formula; symmetry; system; expt.; functional; remark; result
Sc; Im-3m; -; Sc (P63/mmc): volume = 24.81 Å³/atom (diffraction); GGA-PBE; -; V/N 24.9 Å³/atom
W4S3Se5; P3m1; -2% biaxial strain in the (0001) plane; -; r2SCAN+D3(BJ); -; εzz (z normal to the (0001) plane) 0.821 %
NbW2Al; Fm-3m; -; -; GGA-PBE; -; "c44 114.8 GPa; direction-averaged ωp 5.710 eV; ρ0λ averaged over transport directions 7.332 10⁻¹⁶ Ω m²; Poisson's ratio νH in the Hill approximation 0.400"
HfZrTi2O8; Cm; +3.38% shear strain between [010] and [100]; -; GGA-PBEsol; doubtful; harmonic mean of the directional hole effective masses 4.417 m0
orthorhombic VTaSe₄; Cmmm; -; -; vdW-DF; -; "electronic DOS in a window of about ±0.2 eV centered on the Fermi energy 0.672 states/eV per atom; spin polarisation in the vicinity of the Fermi level 77.54 %; maximum local spin moment 1.885 Bohr magnetons"
CsW2O6; Fd-3m; +2% biaxial strain in the (001) plane; -; MACE-MPA-0 (machine-learned potential); -; V/N 16.7 Å³/atom
trigonal Al₂GaP₃; P3m1; -; -; GGA-PBE; -; "D_calc 2.874 g/cm^3; mean nearest-neighbour distance 2.382 angstrom; lattice parameter along the a axis 3.893 angstrom; c lattice constant 9.534 angstrom; average Al-site bond length (4 nearest neighbors) 2.383 angstrom"
B3As2Sb; Imm2; Imm2 order; -; GGA-PBE; -; calculated band gap Eg 0.84 eV
tetragonal niobium phosphide; I4₁md; -; -; RPBE; -; V/N 16.3 Å³/atom
orthorhombic Mg₂CdO₃; Immm; -1.5% (001) biaxial strain; -; GGA-PBEsol; -; "harmonic mean of the directional hole effective masses 1.216 m0; strain energy 4.918 meV/atom; average in-plane stress (tensile positive) -4.743 GPa"
cuprite (cuprous oxide); -; -1.2% (111) biaxial strain; -; GGA-PBE; -; "strain energy 0.495 meV/atom; average in-plane stress (tensile positive) -0.418 GPa"
orthorhombic ordered In₀.₅Ga₀.₅S; I222; -; -; GGA-PBE; -; E_form -0.45 eV per atom
hexagonal Fe₂CoPd; P-6m2; -; -; EAM (force field); without LO-TO splitting; highest optical phonon frequency at Γ 279 cm⁻¹
Al4P3As; Amm2; +2.4% uniaxial strain along [010], other dimensions held; -; LDA; -; calculated band gap Eg 1.22 eV
monoclinic InAlO₃; Cm; -; -; GGA-PBEsol; doubtful: it includes the strain energy of another functional's geometry; E_form -2.22 eV per atom
orthorhombic CoMn₃B₂; Fmm2; -; -; GGA-PBE; -; "D_calc 7.713 g/cm^3; mean nearest-neighbour distance 2.128 angstrom; lattice parameter along the a axis 4.176 angstrom; lattice constant b 7.063 angstrom; c lattice constant 7.164 angstrom; average Mn-site bond length (15 nearest neighbors) 2.472 angstrom"
orthorhombic ordered Cd₀.₂₅Zn₀.₇₅S₀.₅Te₀.₅; Cmm2; -1% (010) biaxial strain; -; PET-MAD-S 1.6 (machine-learned potential); -; "strain energy 1.487 meV/atom; average in-plane stress (tensile positive) -0.940 GPa"
tetragonal diiron boride; I4/mcm; -; ordered moment = 1.9 μB (tetragonal CuAl2-type, for Fe); GGA-PBE; -; "electronic DOS in a window of about ±0.2 eV centered on the Fermi energy 0.861 states/eV per atom; spin polarisation in the vicinity of the Fermi level -4.12 %; maximum local spin moment 1.570 Bohr magnetons"
FeVSe₂Te₂; -; sheet; -; GGA-PBEsol; -; "mean nearest-neighbour distance 2.447 angstrom; geometric thickness (center to center of the outermost atoms) 3.385 angstrom; lattice parameter along the a axis 3.398 angstrom; lattice constant b 5.669 angstrom; average Se-site bond length (3 nearest neighbors) 2.420 angstrom"
tetragonal CdCoO₂; P-4m2; uniaxial strain ∥ [110]: +1%; -; GGA-PBEsol; -; "lattice parameter along the a axis 3.358 angstrom; c lattice constant 4.773 angstrom; D_calc 6.277 g/cm^3; mean nearest-neighbour distance 1.999 angstrom; shortest Cd nearest-neighbour distance 2.211 angstrom; longest Cd–X distance (X = first-shell neighbor) 2.211 angstrom"
tetragonal aluminum phosphate; I-4; -; -; HSE; -; calculated Eg (direct) 7.558 eV
Ni3Sn; Fm-3m; -; -; r²SCAN; -; lowest optical phonon frequency at Γ (imaginary shown as negative) 165.2 cm⁻¹
tetragonal NbFeZn₂; P4/mmm; -; -; PET-OMat-S (machine-learned potential); -; E_form 0.00 eV per atom
rhombohedral ScInGa₂O₆; R3; R3 configuration, 46% heteroatomic pairs; -; MACE-MPA-0 (machine-learned potential); -; V/N 11.3 Å³/atom